DFT results

formula	symmetry	case	functional	remark	result	experiment
γ-Sn3N4	-	-	DFT-LDA	doubtful: it includes the strain energy of another functional's geometry	structural energy difference relative to the I-43d form -168.5 meV per atom	-
KRbAl2Ge2O8	P3	-	DFT (PBEsol)	-	average volume per atom 15.9 Å³ per atom	-
RuNiGeSi	P4mm	-	MACE-MPA-0 (machine-learned potential)	-	average volume per atom 12.7 Å³ per atom	-
YInGa2O6	P-3m1	+3% biaxial strain parallel to (0001), zero out-of-plane strain	LAK	-	mh* (harmonic average over directions) 2.041 m_e	-
K2CuSbCl6	Fm-3m	-	PET-OMat-S (machine-learned potential)	-	average volume per atom 27.6 Å³ per atom	-
Mg3SeTe2	P3m1	-	DFT (PBE)	-	B0 37 GPa	-
Sc2InN3	I4/mmm	-	DFT (PBEsol)	-	GH 131.9 GPa; Young's modulus (Voigt–Reuss–Hill average) 324.2 GPa; elastic modulus C11 398.7 GPa; elastic modulus C12 85.62 GPa; elastic modulus C13 122.6 GPa	-
TiSiC2	P3m1	-	SevenNet-0 (machine-learned potential)	without LO-TO splitting	ω_max(Γ) 748 1/cm	-
Al2PAs	P-4m2	lattice fixed to that of Ga2PAs	WC	-	calculated VBM–CBM gap 1.15 eV	-
AuCo3In4	P3m1	-	DFT (PBEsol)	-	total magnetic moment per atom 0.52 μB per atom	-
HfZrSe4	-	freestanding sheet, uniaxially strained by +3% along a shortest lattice vector	DFT (PBEsol)	-	a-axis lattice constant 3.845 Å; lattice parameter b 6.402 Å; average nearest-neighbor distance 2.658 Å; z_max − z_min of the atomic positions 3.114 Å; minimum first-shell coordination distance d_min of Hf 2.649 Å; largest Hf–ligand distance in the first coordination shell 2.679 Å	-
cubic BaSnO3	-	-	RPBE	doubtful: the gap is so narrow that the bands may be inverted	mh* (harmonic average over directions) 1.026 m_e	-
Al6Se5S	-	sheet	DFT (PBEsol)	-	calculated smallest valence-to-conduction band gap at the same k-point 1.997 eV	-
Co2Pt2PdNi	C2/m	+1% biaxial strain in the (001) plane	DFT (PBE)	-	average volume per atom 13.5 Å³ per atom	-
Sc3AlN4	C2/m	-	DFT (PBEsol)	-	a-axis lattice constant 10.24 Å; lattice parameter b 3.093 Å; unit-cell edge length c 5.374 Å; mass density 4.312 g/cc; average nearest-neighbor distance 2.157 Å; conventional unit-cell parameter β 99.55 deg	-
K2Te	Pnma	-	DFT (PBEsol)	-	average volume per atom 39.7 Å³ per atom	K2Te (Fm-3m): volume 45.15 Å³/atom (diffraction)
Ga5P2As3	Imm2	+2% uniaxial strain along [010]	DFT (PBEsol)	-	average volume per atom 21.8 Å³ per atom	-
KMgH3	Pm-3m	(001) plane strained biaxially by +1.5%	PBE+D3	-	average volume per atom 13.3 Å³ per atom	unstrained KMgH3 (Pm-3m): volume 13.04 Å³/atom (diffraction)
ZnGa2S4	Ama2	-	DFT (PBEsol)	doubtful: it includes the strain energy of another functional's geometry	total-energy difference E − E(ordered I-4) 18.76 meV per atom	-
Ti3VC2N2	R3m	-	PET-OMAD-S (machine-learned potential)	-	average volume per atom 9.3 Å³ per atom	-
B2 FeCo	Pm-3m	-	DFT (PBEsol)	-	total magnetic moment per atom 2.25 μB per atom	saturation moment per atom 2.35 μB (CsCl type (B2), atomically ordered)
Ba2La2MnO6	I4/mmm	-	PET-OMat-S (machine-learned potential)	-	average volume per atom 17.7 Å³ per atom	-
ScCl3	-	sheet	WC	-	conduction band minimum below the vacuum level 4.17 eV	-
TlCu4S3	P4/mmm	-	DFT (PBEsol)	-	formation energy from the elements -0.25 eV atom⁻¹	-
Hf5TiN6	P2/m	-	PET-OMat-S (machine-learned potential)	without LO-TO splitting	ω_max(Γ) 541 1/cm	-
TaSi3C3Sn	P3m1	-	DFT (PBEsol)	-	calculated VBM–CBM gap 0.00 eV	-
Ti4Si3Ge	P2/m	pressure: 10 GPa	DFT (PBEsol)	-	average volume per atom 13.6 Å³ per atom	-
YLuTa2O8	C2	-1.2% biaxial strain in the (001) plane	mBJ	-	mh* (harmonic average over directions) 2.507 m_e	-
alpha-cristobalite SiO2	-	-	DFT (PBEsol)	-	structural energy difference relative to the P6522 form -6.69 meV per atom	-
MgCdZnTe3	P3m1	(0001) plane strained biaxially by -0.5%	DFT (PBE)	-	average volume per atom 33.2 Å³ per atom	-
Zn2HgSn	Cm	-	MACE-MPA-0 (machine-learned potential)	without LO-TO splitting	ω_max(Γ) 150 1/cm	-
BaPbTi2O6	Imm2	-0.5% biaxial strain in the (001) plane	PET-MAD-S 1.6 (machine-learned potential)	-	average volume per atom 12.7 Å³ per atom	-